Within HSEsol, BiVSe4 in P21/m (starting from the P21 structure) is found to have a computed band gap of 1.41 eV.
YNbN2S in P-6m2 was studied in PBE0@PBE, where its computed band gap equals 1.80 eV.
TaO2F in P4/mmm (uniaxial strain ε = -3.6% along [001]) was studied in DFT-PBE, where its computed band gap equals 1.48 eV. As measured, unstrained TaO2F (perovskite-type with empty A site, Pm-3m) has a band gap of 4.1 eV (powder, diffuse reflectance).
Within DFT-PBE, RhCuAl2 in P4/mmm (+1% biaxial strain in the (001) plane) is found to have a computed band gap of 0.00 eV.